According to DFT-PBE, tetragonal perovskite O₃PbTi (-0.75% uniaxial strain along [001]) has an a-axis lattice constant of 3.847 Å, a lattice constant c of 4.725 Å, a calculated density of 7.196 g/cc, a mean nearest-neighbour (NN) spacing of 1.994 Å, a shortest bond length from Ti to its first coordination sphere of 1.747 Å and a longest Ti–neighbour distance in the first coordination sphere of 1.747 Å. In experiments on unstrained O3PbTi (P4mm), the density is 7.78 g/cm³ (ceramic). In experiments on unstrained O3PbTi (tetragonal, P4mm), a = 3.897, c = 4.144 Å.
At the DFT-PBEsol level, Na3AgH4O4 (Cm) shows an a-axis lattice constant of 10.88 Å, a cell length b of 6.947 Å, a lattice constant c of 3.388 Å, a calculated density of 3.269 g/cc, a mean nearest-neighbour (NN) spacing of 1.428 Å and a conventional unit cell angle β of 103.7 °.
At the rev-vdW-DF2 level, CdS₂Sn (#99) (at 1.5 GPa) shows an a-axis lattice constant of 4.982 Å, a lattice constant c of 3.683 Å, a calculated density of 5.363 g/cc, a mean nearest-neighbour (NN) spacing of 2.643 Å, a shortest bond length from Cd to its first coordination sphere of 2.591 Å and a longest Cd–neighbour distance in the first coordination sphere of 2.591 Å.
According to r2SCAN+D3(BJ), MoSSe₃W (#156) has an a-axis lattice constant of 3.267 Å, a lattice constant c of 12.85 Å, a calculated density of 7.669 g/cc and a mean nearest-neighbour (NN) spacing of 2.488 Å.
At the r2SCAN+D3(BJ) level, AuF₆O₂ (#2) (at 2 GPa) (remark: doubtful: the cell may not be fully relaxed) shows an a-axis lattice constant of 4.678 Å, a cell length b of 4.820 Å and a lattice constant c of 4.919 Å. As measured, AuF6O2 (P-1) has a = 4.935, b = 4.98, c = 5.013 Å (single crystal, 151 K, single-crystal X-ray diffraction, on the paper's own axes).
According to r2SCAN+D3(BJ), Hf₂S₂SeTe (#8) has an a-axis lattice constant of 26.03 Å, a cell length b of 3.716 Å, a lattice constant c of 6.449 Å, a calculated density of 6.867 g/cc, a mean nearest-neighbour (NN) spacing of 2.612 Å and a conventional unit cell angle β of 103.2 °.
At the DFT-PBEsol level, PdSe (P42/m) shows an a-axis lattice constant of 6.713 Å, a lattice constant c of 6.912 Å, a calculated density of 7.905 g/cc, a mean nearest-neighbour (NN) spacing of 2.432 Å and a shortest Pd–X distance (X any atom) of 2.427 Å. When PdSe (P42/m) is measured, a = 6.727 Å (B34, PdS type) and the density is 7.8 g/cm³.
At the DFT (r2SCAN) level, a two-dimensional crystal of Ge₂InS₅Sb shows an a-axis lattice constant of 3.845 Å, a mean nearest-neighbour (NN) spacing of 2.646 Å, a z_max − z_min of the atomic positions of 12.44 Å, a shortest bond length from S to its first coordination sphere of 2.523 Å and a longest S–neighbour distance in the first coordination sphere of 2.895 Å.
At the DFT-PBE level, GePdPtSi (#6) (at 5 GPa) shows an a-axis lattice constant of 5.661 Å, a cell length b of 3.579 Å, a lattice constant c of 6.121 Å, a calculated density of 10.77 g/cc, a mean nearest-neighbour (NN) spacing of 2.454 Å and a shortest bond length from Pt to its first coordination sphere of 2.420 Å.
At the DFT-PBE level, CuPt₃ (#47) (at 2.5 GPa) shows an a-axis lattice constant of 2.756 Å, a cell length b of 3.897 Å, a lattice constant c of 5.468 Å, a calculated density of 18.34 g/cc, a mean nearest-neighbour (NN) spacing of 2.701 Å and a shortest bond length from Cu to its first coordination sphere of 2.734 Å.
At the DFT-PBEsol level, a sheet of CuGaBr4 shows an a-axis lattice constant of 3.722 Å, a cell length b of 6.433 Å, a mean nearest-neighbour (NN) spacing of 2.536 Å, a z_max − z_min of the atomic positions of 3.005 Å, a shortest bond length from Br to its first coordination sphere of 2.467 Å and a longest Br–neighbour distance in the first coordination sphere of 2.642 Å.
According to DFT-PBEsol, AuHf₂ (#139) has an a-axis lattice constant of 3.206 Å, a lattice constant c of 11.52 Å, a calculated density of 15.54 g/cc and a mean nearest-neighbour (NN) spacing of 2.935 Å. As measured, it has a = 3.231, c = 11.606 Å (X-ray powder diffraction).